Simulation summary

| Compound | Space group | Case | Theory | net magnetic moment μ [μB per atom] | lab value |
|---|---|---|---|---|---|
| MnNi2In | Fm-3m | - | PW91 | 1.1 | saturation moment per atom 1.028 μB (5 K, SQUID magnetometry) |
| Na5MnO5 | C2/c | spins ferromagnetic | GGA-PBEsol | 0.2 | - |